DFT results

With r²SCAN+U, we obtain for SrMnSeO6 [P312] a calculated bandgap energy of 2.90 eV. Calculations on BaBi2O4 [C2/m] with DD-r²SCANH with spin-orbit coupling yield a calculated bandgap energy of 4.73 eV. Calculations on Ca3MoO6 [Cmc21] with HSE06 yield a calculated bandgap energy of 2.83 eV. Calculations on Zr4GaC2 [P63/mmc] with r2SCAN yield a calculated bandgap energy of 0.00 eV. Calculations on MgAl2GeN4 [I-42m] with r2SCAN yield a calculated bandgap energy of 3.94 eV. With r2SCAN, we obtain for HfGe2O6 [P42/mnm] a calculated bandgap energy of 3.25 eV. With HSE06, we obtain for xenotime yttrium(III) phosphate [I41/amd] a calculated bandgap energy of 7.84 eV. Experiment gives YPO4 (I41/amd) an optical gap of 8.55 eV (powder, 7 K, exciton peak in VUV luminescence excitation spectrum). Calculations on Y3GaO6 [Cmc21] with r²SCAN0 yield a calculated bandgap energy of 6.65 eV. When it is measured, the band gap is 5.49 eV (powder, UV-visible absorption). Calculations on Mg2CdTe3 [Cc] with HSE06 yield a calculated bandgap energy of 2.71 eV. With r2SCAN, we obtain for Ba2In7Ge [P4mm] a calculated bandgap energy of 0.00 eV. With HSE06, we obtain for CuAlSnSe4 [I-4] a calculated bandgap energy of 1.77 eV. In the lab, CuAlSnSe4 (tetragonal) shows a band gap of 1.9 eV. With DD-RSH-CAM with spin-orbit coupling, we obtain for Cs2SiAs2 [Ibam] a calculated bandgap energy of 2.22 eV.